Simulation summary

In2AlSbAs2 (space group P3m1), +1.6% biaxial strain in the (0001) plane, other dimensions held; PET-OMat-S+D3(BJ) (machine-learned potential) (remark: without LO-TO splitting); highest-frequency Γ mode without LO–TO splitting: 335 cm^-1
GeSb2Te4, sheet, -0.75% biaxial strain in its plane; MS2 (remark: doubtful); conduction band minimum below the vacuum level: 4.0 eV
intermetallic Ta3Mo4 (space group C2/m); PET-OMAD-S (machine-learned potential); K0: 227 GPa
zinc-blende InAs (space group F-43m), shear strain of +4.5% between the [001] and [110] directions; DFT (PBEsol) (remark: without LO-TO splitting); highest-frequency Γ mode without LO–TO splitting: 212 cm^-1; vs measured: unstrained InAs (zincblende, F-43m): highest zone-centre phonon = 217.4 cm⁻¹ (300 K, polarized micro-Raman)
hafnium molybdenum oxide HfMoO5 (space group Pm); DFT-LDA; hole conductivity effective mass (directional harmonic mean): 1.990 m0
InAlPAs (space group Pmm2); GW (G0W0@PBEsol); calculated minimum direct band gap: 1.786 eV
body-centered cubic Nb; DFT (PBEsol); a-axis lattice constant: 3.269 Å; ρ_calc: 8.834 g/cm³; average nearest-neighbor distance: 2.831 Å; vs measured: a = 3.29 Å (bcc), density = 8.57 g/cm³ (bc cubic, 293 K)
lanthanum bismuth iron oxide LaBiFe2O6 (space group R3), moments aligned ferromagnetically; r2SCAN meta-GGA; formation energy from the elements: -2.1 eV/atom
Si2GeO6 (space group C222), -1% isotropic strain within the (100) plane; SevenNet-0 (machine-learned potential); energy relative to the unstrained structure: 1.557 meV atom⁻¹; half-trace of the in-plane stress tensor (compression negative): -1.674 GPa
scandium zinc germanide ScZn2Ge (space group P4/mmm); SevenNet-0 (machine-learned potential); atomic volume: 17 A^3/atom
Ge2Sn3SiN8 (space group Pm), +0.75% isotropic strain within the (100) plane; DFT (PBE); energy relative to the unstrained structure: 1.129 meV atom⁻¹; half-trace of the in-plane stress tensor (compression negative): 1.791 GPa
C40 CrSi2, -1.5% isotropic strain within the (0001) plane; HSE06 hybrid DFT; calculated minimum direct band gap: 1.666 eV; vs measured: unstrained CrSi2 (P6222): smallest direct gap = 0.67 eV (optical absorption)
lanthanum scandium sulfide LaScS3 (space group Pnma), -0.75% isotropic strain within the (010) plane; DFT (PBEsol); distance from lanthanum to the furthest atom in its first coordination sphere: 3.307 Å; (010) out-of-plane strain: 0.612 %
lithium silver zinc germanide Li4Ag2ZnGe (space group R3m); DFT (PBE); calculated Eg: 0.0 eV
cubic CdF2; DFT (PBEsol); calculated Eg: 2.7 eV; vs measured: band gap = 8.0 eV (cubic fluorite)
InSb3S6 (space group R3m), +6.75% shear strain between [11-20] and [1-100]; PET-OMAD-S+D3(BJ) (machine-learned potential); energy relative to the unstrained structure: 7.576 meV atom⁻¹; σ_shear: 1.609 GPa
Sc3Ge2N3O4 (space group I-4m2); SevenNet-0 (machine-learned potential); lowest zone-centre optic mode frequency (negative when imaginary): -265.1 cm^-1
AlBNP (space group P-6m2); HSE06@PBE; calculated Eg: 1.3 eV
K4Cl3Br (space group R-3m), +3% biaxial strain in the (0001) plane; WC; me*: 0.43 m0
Li4TeSeO8 (space group Amm2), -1.5% isotropic strain within the (001) plane; MACE-MPA-0+D3(BJ) (machine-learned potential); energy relative to the unstrained structure: 1.563 meV atom⁻¹; half-trace of the in-plane stress tensor (compression negative): -1.521 GPa
cubic SrSnO3; DFT (PBEsol); atomic volume: 13 A^3/atom; vs measured: SrSnO3 (Pnma): volume = 13.13 Å³/atom (diffraction)
hafnium zirconium hydride HfZrH4 (space group R-3m); DFT-LDA; N(E) within ~0.4 eV of EF: 0.298 states/eV per atom
CaTiSiO5 (space group C2/c), +3% isotropic strain within the (100) plane; SevenNet-0 (machine-learned potential); energy relative to the unstrained structure: 18.78 meV atom⁻¹; half-trace of the in-plane stress tensor (compression negative): 8.023 GPa
Ga3Al2P4As (space group R3m); PET-OMAD-S (machine-learned potential); atomic volume: 21 A^3/atom
hafnium molybdenum nitride HfMoN2 (space group Pmmn), using the HfZrN2 cell parameters; r2SCAN meta-GGA; N(E) within ~0.2 eV of EF: 0.184 states/eV per atom
CrTiCAs (space group R3m); DFT (PBEsol); N(E) within ~0.4 eV of EF: 0.767 states/eV per atom
strontium indium vanadium oxide Sr2InVO6 (space group Fm-3m); TPSS (remark: doubtful: it includes the strain energy of another functional's geometry); formation energy from the elements: -2.5 eV/atom
lanthanum niobium oxide LaNbO4 (space group I41/a), under an applied pressure of 6 GPa; PET-MAD-S 1.6 (machine-learned potential); atomic volume: 13 A^3/atom; vs measured: LaNbO4 (C2/c) at ambient pressure: volume = 13.85 Å³/atom (diffraction)
MgAg2SiSe4 (space group I-4), using the MgAg2SiS4 cell parameters; HSE06@PBE; calculated Eg: 2.7 eV
Cs4SnPI3 (space group P-6m2); DFT (PBEsol); formation energy from the elements: -1.0 eV/atom
Ni2AsBr (space group P-4m2); MACE-MPA-0 (machine-learned potential); formation energy from the elements: 0.0 eV/atom
Zr2SSe3 (space group P3m1); GFN1-xTB (tight binding) (remark: doubtful: it relaxed to a cell whose proportions differ from the given one's by over 8%); atomic volume: 24 A^3/atom